{"compound": "Ni3Sb2", "space_group": "Ibam", "method": "r2SCAN meta-GGA", "average volume per atom [Å³/atom]": 15.7}
{"compound": "Ba2IrCuAl4", "space_group": "Amm2", "method": "DFT (PBEsol)", "average volume per atom [Å³/atom]": 23.2}
{"compound": "SrCa3Hf4Sb8", "space_group": "R-3m", "method": "DFT (PBEsol)", "N(E) within ~0.4 eV of EF [states/eV per atom]": 0.258}
{"compound": "Rh3P2", "space_group": "P-4m2", "method": "vdW-DF-cx", "remark": "doubtful: it includes the strain energy of another functional's geometry", "ΔEf [eV per atom]": -0.66}
{"compound": "WTiS4", "space_group": "P-6m2", "method": "rev-vdW-DF2", "single-crystal elastic constant C33 [GPa]": 52.61, "single-crystal elastic constant C44 [GPa]": 10.41, "νH": 0.260}
{"compound": "FeNiCu2", "space_group": "I-4m2", "method": "TASK", "net magnetization [μ_B/atom]": 1.00}
{"compound": "copper(II) hexafluorosilicate (CuSiF6)", "space_group": "P-1", "system": "on the lattice of CuGeF6", "method": "HSE06 hybrid DFT", "maximum local spin moment [Bohr magnetons]": 0.880}
{"compound": "NiPd2Fe", "space_group": "P4/mmm", "system": "+1% biaxial strain in the (001) plane", "method": "r2SCAN meta-GGA", "N(E) within ~0.2 eV of EF [states/eV per atom]": 0.638, "mean magnitude of the group velocity on the Fermi surface [10⁵ m/s]": 3.423, "spin polarization ratio near the Fermi energy [%]": -63.07, "maximum local spin moment [Bohr magnetons]": 3.499, "orbital magnetic moment of the most magnetic element [Bohr magnetons]": 0.054, "ΔE vs. the undeformed cell [meV/atom]": 1.474}
{"compound": "Ca4AgTiN2", "space_group": "Amm2", "method": "DFT (PBEsol)", "N(E) within ~0.2 eV of EF [states/eV per atom]": 0.488, "spin polarization ratio near the Fermi energy [%]": 29.69, "maximum local spin moment [Bohr magnetons]": 1.665}
{"compound": "BaCaSbBr", "space_group": "R-3m", "method": "SevenNet-0 (machine-learned potential)", "K0 [GPa]": 30}
{"compound": "C4Cl6Ge2O4Ru", "space_group": "P2_1/c", "system": "at 1 GPa", "method": "rVV10", "effective mass of electrons [m_e]": 3.55}
{"compound": "RhTeBr", "space_group": "P3m1", "method": "rev-vdW-DF2", "softest optical mode frequency at q = 0 (negative if unstable) [cm⁻¹]": 111.0}
{"compound": "Cr2Ir", "space_group": "Cmcm", "method": "DFT (PBEsol)", "calculated energy gap [eV]": 0.00}
{"compound": "Al2B4As3PSb2", "space_group": "Cm", "method": "DFT (PBEsol)", "direction-averaged hole mass mh (harmonic mean) [m_e]": 0.266}
{"compound": "YCo2In", "space_group": "P6_3/mmc", "method": "BEEF-vdW", "average volume per atom [Å³/atom]": 18.2}
{"compound": "Ba2TiSnO6", "space_group": "Fm-3m", "method": "r2SCAN meta-GGA", "average volume per atom [Å³/atom]": 13.4}
{"compound": "SrAg3Ga2", "space_group": "P6/mmm", "method": "AM05", "N(E) within ~0.2 eV of EF [states/eV per atom]": 0.475}
{"compound": "Sc3In2Ga2N7", "space_group": "R3m", "method": "r2SCAN meta-GGA", "effective mass of electrons [m_e]": 0.53}
{"compound": "xenon (Xe)", "space_group": "Fm-3m", "method": "HLE16", "E_onset (α = 10 μm⁻¹) [eV]": 9.178, "optical reflectance for 589 nm light [%]": 2.562, "optical constant n at 589 nm": 1.381, "k (589 nm)": 0.000, "optical constant n at 193 nm": 1.493, "k (193 nm)": 0.000, "experimental value": "Xe (solid, Fm-3m): refractive index 1.485 (at 589 nm, 80 K)"}
{"compound": "Mo3Au2", "space_group": "I4/mmm", "system": "on the lattice of Nb3Au2", "method": "r2SCAN meta-GGA", "K0 [GPa]": 110}
{"compound": "Pb2HgSn3S6", "space_group": "C2/m", "method": "r2SCAN-L", "remark": "doubtful: it includes the strain energy of another functional's geometry", "ΔEf [eV per atom]": -0.46}
{"compound": "Cr2FeGaN", "space_group": "P4/mmm", "system": "-1.2% biaxial strain in the (001) plane", "method": "r2SCAN meta-GGA", "average volume per atom [Å³/atom]": 11.6}
{"compound": "W2MoSe6", "space_group": "P-6m2", "system": "at 0.5 GPa", "method": "r2SCAN+D3(BJ)", "lattice parameter along the a axis [Å]": 3.294, "lattice parameter c [Å]": 19.98, "density ρ [g/cm^3]": 8.291, "nearest-neighbor distance averaged over all atoms [Å]": 2.527, "minimum first-shell distance around Mo [Å]": 2.524, "d_max from Mo to its first coordination shell [Å]": 2.524}
{"compound": "Sc2GeAt2", "space_group": "R-3m", "method": "rev-vdW-DF2", "N(E) within ~0.2 eV of EF [states/eV per atom]": 0.166}
{"compound": "TiAu4", "space_group": "I4/m", "method": "WC", "remark": "doubtful: the average over energy may be far from the value at the Fermi level itself, and can even change the other way", "N(E) within ~0.2 eV of EF [states/eV per atom]": 0.701}
{"compound": "cesium uranyl chloride (Cs2UO2Cl4)", "space_group": "C2/m", "system": "+3% biaxial strain in the (010) plane", "method": "DFT (PBEsol)", "remark": "without LO-TO splitting", "highest-frequency Γ mode without LO–TO splitting [cm⁻¹]": 881, "experimental value": "unstrained Cs2UO2Cl4 (C2/m): highest zone-centre phonon 922 cm⁻¹ (infrared spectroscopy)"}
{"compound": "HfZrNiCo", "space_group": "F-43m", "method": "r2SCAN meta-GGA", "remark": "doubtful: a missing or small moment may come from starting with too little spin, or none", "average volume per atom [Å³/atom]": 15.8}
{"compound": "magnesium silicide (Mg2Si)", "space_group": "Fm-3m", "system": "+1.6% uniaxial strain along [111]", "method": "r2SCAN meta-GGA", "softest optical mode frequency at q = 0 (negative if unstable) [cm⁻¹]": 259.8}
{"compound": "AgPt4Zn3", "space_group": "I4/mmm", "method": "r2SCAN meta-GGA", "optical reflectance for 589 nm light [%]": 53.94, "optical constant n at 589 nm": 2.562, "k (589 nm)": 3.092, "optical constant n at 193 nm": 1.693, "k (193 nm)": 1.624}
{"compound": "antifluorite magnesium germanide", "space_group": "Fm-3m", "method": "HSE06 hybrid DFT", "calculated minimum direct band gap [eV]": 1.737, "experimental value": "smallest direct gap 1.64 eV (antifluorite, E0 transition at k = 0, tentative assignment, electroreflectance)"}
{"compound": "BaSn2Te3", "space_group": "P-3m1", "system": "P-3m1 order with 17% unlike pairs", "method": "WC", "remark": "doubtful: it includes the strain energy of another functional's geometry", "ΔEf [eV per atom]": -0.74}
{"compound": "AgTi7", "space_group": "Fm-3m", "method": "vdW-DF", "calculated energy gap [eV]": 0.00}